First-principles data

crystal & space group & case & theory & calculated direct band gap [eV] & observed \\
\hline
magnesium chloride & P42/mnm & - & HSE06@PBE & 5.948 & MgCl2 (R-3m): band gap 9.2 eV \\
Nowotny–Juza lithium zinc arsenide & - & - & TASK & 1.994 & band gap 1.51 eV \\
CdZnGe2O6 & R3 & on the lattice of CdZnSn2O6 & HSE06@PBE & 2.470 & - \\
ordered Ge0.75Si0.25O2 & C2/m & +1% uniaxial deformation along [001] & HSE06@PBE & 4.263 & - \\
ordered In0.5Al0.5Sb & P-4m2 & +2.4% uniaxial deformation along [001] & PBE0 & 1.833 & - \\
MgZn2S3 & P3m1 & - & HSE06@PBE & 3.523 & - \\
BaPbHf2O6 & P4/mmm & +2.25% biaxial strain in the (110) plane & GLLB-SC & 6.046 & - \\
MgZnO2 & P3m1 & at 6 GPa & PBEsol & 1.798 & MgZnO2 (alloy, P63mc): band gap 4.5 eV (film) \\